We ran HSE06 hybrid DFT on PbSn4HgSe6 (space group P2/m) (+1% biaxial strain in the (010) plane) and found that its calculated energy gap is 0.00 eV.
We ran PBEsol+DMFT on DyFe3B2 (space group P6/mmm) and found that its maximum long-time d-shell magnetic moment in the paramagnetic phase is 0.588 Bohr magnetons, its largest instantaneous d-electron local moment is 1.792 Bohr magnetons and its m*/m_band is 1.782.
We ran DFT (PBEsol) on Pb3SnHf2O9 (space group P4/mmm) (at 1.5 GPa) (remark: doubtful) and found that its directionally averaged hole effective mass (harmonic mean) is 1.662 m_0.
We ran HSE06 hybrid DFT on Ag2InSbSe4 (space group I-4m2) and found that its DOS within ~0.2 eV of E_F is 0.160 states/eV per atom.
When K2LiAg3V2O8 (space group P-4) (+2% biaxial strain in the (001) plane, other dimensions held) is calculated with DFT (PBEsol), the m_e* is 0.89 m_0.
When CoAg3Al3 (space group R3m) is calculated with EAM (force field), the cell volume per atom is 16.0 Å3/atom.
We ran r²SCAN-L on TaNbW6 (space group P4/mmm) (+3% biaxial strain in the (001) plane, other dimensions held) (remark: doubtful: the k-mesh, or the interpolation on it, may be too coarse) and found that its DOS within ~0.2 eV of E_F is 0.396 states/eV per atom.
When ZnCdHg4S2Se4 (space group Cm) (+3% biaxial strain in the (100) plane) is calculated with r2SCAN meta-GGA, the cell volume per atom is 27.7 Å3/atom.
We ran BEEF-vdW on Mn2Au10AlIn (space group I4/mmm) (spins ferromagnetic) (remark: doubtful: it relaxed to a cell whose proportions differ from the given one's by over 8%) and found that its cell volume per atom is 19.6 Å3/atom.
When Sc5SeS4 (space group R-3m) is calculated with DFT-LDA, the cell volume per atom is 17.0 Å3/atom.
We ran HSE06 hybrid DFT on Ca3N2 (calcium nitride) (space group P-3m1) and found that its calculated minimum vertical band gap is 2.896 eV. Experimentally, Ca3N2 (α, anti-bixbyite, Ia-3) has a band gap of 1.55 eV.
We ran SevenNet-0 (machine-learned potential) on TiPtAu7 (space group Imm2) (remark: doubtful: it relaxed to a cell whose proportions differ from the given one's by over 8%) and found that its E_f is -0.21 eV atom⁻¹.
We ran TASK on C5H5ClIAs (space group P21/m) (at 2 GPa) (remark: doubtful) and found that its directionally averaged hole effective mass (harmonic mean) is 4.367 m_0.
We ran MN15-L on Tl2AsBi (space group I-42d) and found that its DOS within ~0.2 eV of E_F is 0.159 states/eV per atom.
We ran DFT (PBEsol) on CoRu2Sb (space group Fm-3m) (+3% biaxial strain in the (111) plane) and found that its calculated energy gap is 0.00 eV.
When RhNiAgRu3 (space group Amm2) is calculated with BEEF-vdW, the DOS within ~0.2 eV of E_F is 1.683 states/eV per atom.
When GaIn5As3Sb3 (space group Pmm2) is calculated with HSE06 hybrid DFT, the calculated energy gap is 0.20 eV.
We ran r²SCAN+SOC on Sc4SbS2 (space group Cmcm) (remark: doubtful: it includes the strain energy of another functional's geometry) and found that its E_f is -1.61 eV atom⁻¹.
When HgAsSb (space group P3m1) (-1% biaxial strain in the (0001) plane) is calculated with HSE06 hybrid DFT, the calculated energy gap is 0.00 eV.
We ran HISS on Ag6InSb (space group I4/mmm) and found that its calculated energy gap is 0.00 eV.
When In2TeSe (space group P-3m1) is calculated with HSE12s, the calculated energy gap is 0.95 eV.
We ran HSE06+D3 on C8H6N2O2S4 (space group P-1) (at 6 GPa) and found that its lattice constant a is 4.421 Å, its cell length b is 5.344 Å, its c-axis lattice parameter is 9.393 Å, its density is 2.209 g/cm^3, its average distance from each atom to its closest neighbor is 1.288 Å and its shortest S–neighbor distance in the first coordination shell is 1.623 Å. Experimentally, C8H6N2O2S4 (P-1) has a = 4.733, b = 5.627, c = 10.879 Å (single crystal, 298 K, single-crystal X-ray diffraction, on the paper's own axes).
When In3Ga3PAs5 (space group R3) (+1% uniaxial strain along [0001], other dimensions held) is calculated with vdW-DF2, the calculated energy gap is 0.00 eV.
When BaAl2S4 (barium thioaluminate) (space group I422) is calculated with r2SCAN meta-GGA, the cell volume per atom is 25.7 Å3/atom.